IrY3 (Cmcm, No. 63), P = 6 GPa by LDA → density of states N(E) averaged over approximately EF ± 0.2 eV 1.087 states/eV per atom
BaHgIn (P63/mmc) by r²SCAN (remark: doubtful) → density of states N(E) averaged over approximately EF ± 0.2 eV 0.658 states/eV per atom
full-Heusler AlFeCo2 by HSE06 → density of states N(E) averaged over approximately EF ± 0.2 eV 0.207 states/eV per atom, spin polarization near the Fermi level 30.17 %, max. atomic spin moment ms 3.062 μB [measured: CoFe0.5Al0.5 (Pm-3m): ordered moment 2.68 μB (film, 10 nm, for Fe, 300 K, XMCD sum rules)]
NbS (P-6m2, No. 187), +2.25% equibiaxial strain in (0001) by HSE06 → density of states N(E) averaged over approximately EF ± 0.2 eV 0.547 states/eV per atom, ⟨vF⟩ 6.405 10⁵ m/s, strain energy 16.54 meV/atom, ⟨σ∥⟩ (tension positive) 7.437 GPa
ordered AuAl0.5In0.5O2 (R-3m, No. 166), in the Au2AlGaO4 lattice by PBEsol → density of states N(E) averaged over approximately EF ± 0.2 eV 0.091 states/eV per atom, polycrystalline shear modulus in the Voigt-Reuss-Hill approximation 38.84 GPa, Young's modulus (Voigt–Reuss–Hill average) 110.6 GPa, C11 308.9 GPa, C12 157.3 GPa, C13 191.7 GPa
Ca3Hg2AsP3 (Cm) by r²SCAN → density of states N(E) averaged over approximately EF ± 0.2 eV 0.055 states/eV per atom
Fe4Co2SiGe (P-4m2), +4.5% shear strain between [001] and [100] by optPBE-vdW → density of states N(E) averaged over approximately EF ± 0.2 eV 0.423 states/eV per atom, spin polarization near the Fermi level 43.80 %, max. atomic spin moment ms 2.646 μB
cubic perovskite FeSrO3, +2% equibiaxial strain in (111) by HSE06 → density of states N(E) averaged over approximately EF ± 0.2 eV 0.069 states/eV per atom, spin polarization near the Fermi level 100 %, max. atomic spin moment ms 3.720 μB [measured: unstrained FeSrO3 (cubic perovskite, Pm-3m): ordered moment 2.7 μB (for Fe, spiral order, near-stoichiometric oxygen)]
AuNiNb6 (Pm-3, No. 200) by r2SCAN+rVV10 → density of states N(E) averaged over approximately EF ± 0.2 eV 1.257 states/eV per atom
TiNiGe (P-62m) by PBEsol → density of states N(E) averaged over approximately EF ± 0.2 eV 0.669 states/eV per atom
ZrTi2VC4 (C2/m), -3.6% biaxial strain in the (001) plane, other dimensions held by revTPSS (remark: doubtful: the average over energy may be far from the value at the Fermi level itself, and can even change the other way) → density of states N(E) averaged over approximately EF ± 0.2 eV 0.271 states/eV per atom
SnIn2P (P63/mmc, No. 194) by r²SCAN → density of states N(E) averaged over approximately EF ± 0.2 eV 0.386 states/eV per atom
Ni2CaGeSi (P4/nmm, No. 129) by r²SCAN → density of states N(E) averaged over approximately EF ± 0.2 eV 0.498 states/eV per atom, polycrystalline shear modulus in the Voigt-Reuss-Hill approximation 47.87 GPa, Young's modulus (Voigt–Reuss–Hill average) 126.0 GPa, C11 187.6 GPa, C13 93.24 GPa, C33 172.8 GPa
MoCrCN (P3m1, No. 156), +1% equibiaxial strain in (0001) by PBEsol → density of states N(E) averaged over approximately EF ± 0.2 eV 0.499 states/eV per atom, ⟨vF⟩ 4.063 10⁵ m/s, strain energy 3.917 meV/atom, ⟨σ∥⟩ (tension positive) 7.042 GPa
Ni3C (P6322) by r²SCAN → density of states N(E) averaged over approximately EF ± 0.2 eV 0.616 states/eV per atom, polycrystalline shear modulus in the Voigt-Reuss-Hill approximation 81.23 GPa, Young's modulus (Voigt–Reuss–Hill average) 218.3 GPa, C11 328.2 GPa, C12 189.0 GPa, C13 184.6 GPa
Ga2Ti (Cmmm, No. 65) by r²SCAN → density of states N(E) averaged over approximately EF ± 0.2 eV 0.379 states/eV per atom